Simulation summary

## Li2AuSn (F-43m)
PET-OMat-S (machine-learned potential) results
atomic volume: 17.4 Å³/atom
lab value: volume 16.68 Å³/atom (diffraction)

## rock-salt TiN
revPBE results
atomic volume: 9.8 Å³/atom
lab value: volume 9.51 Å³/atom (diffraction)

## YScPb (I4/mmm)
r2SCAN results
atomic volume: 27.2 Å³/atom

## CuAu-ordered Al0.5Ga0.5As
PBE results
atomic volume: 23.6 Å³/atom

## InGaAlN3 (No. 4)
SevenNet-l3i5 (machine-learned potential) results
atomic volume: 12.6 Å³/atom

## GaAlAsP (No. 8)
PBEsol results
atomic volume: 21.5 Å³/atom

## Fe2Ni (No. 164)
PBE results
atomic volume: 11.5 Å³/atom

## ordered PbTe0.5Se0.5 (No. 123)
PBE results
atomic volume: 32.9 Å³/atom

## Al4P2AsSb (No. 25)
PET-MAD-S 1.6+D3(BJ) (machine-learned potential) results
atomic volume: 22.8 Å³/atom

## IrSbS (No. 31)
PET-OMAD-S (machine-learned potential) results
atomic volume: 19.0 Å³/atom
lab value: IrSbS (Pca21): volume 18.23 Å³/atom (diffraction)

## alpha-PtO2 (No. 164)
PET-MAD-S 1.6+D3(BJ) (machine-learned potential) results
atomic volume: 11.5 Å³/atom

## ordered AlAs0.25P0.75 (No. 215)
PBE+D3(BJ) results
atomic volume: 20.8 Å³/atom